Calculated properties

Compound; Symmetry; System; Method; Remark; Result; expt.
D03 Fe3Ga; -; -; DFT-r2SCAN; -; "a-axis length 5.797 angstrom; density ρ 8.091 g/cm^3; average nearest-neighbor distance 2.510 angstrom"; a = 5.812 Å
monoclinic CsRbAuF6; Cm; +1% biaxial strain in the (010) plane; DFT-PBEsol; without LO-TO splitting; top zone-centre optical mode 567 cm-1; -
D022 TaAl3; I4/mmm; -; vdW-DF3-opt2; without LO-TO splitting; top zone-centre optical mode 353 cm-1; -
Cu6ZnGa; P-6m2; -; DFT-r2SCAN; -; computed electronic band gap 0.00 eV; -
tetragonal Y4LaAl5; P4/mmm; -; PET-OMat-S (machine-learned potential); -; B0 61 GPa; -
MgCdO2; R-3m; -; DFT-PBEsol; without LO-TO splitting; top zone-centre optical mode 493 cm-1; -
FeLa2TiO6; P21/c; -; SevenNet-l3i5 (machine-learned potential); -; average volume per atom 12.8 Å^3/atom; -
rhombohedral GePTe3; R-3; -1.5% biaxial strain in the (0001) plane; PET-OMAD-S+D3(BJ) (machine-learned potential); -; "strain energy per atom 3.082 meV/atom; mean biaxial stress (tension positive) -1.287 GPa"; -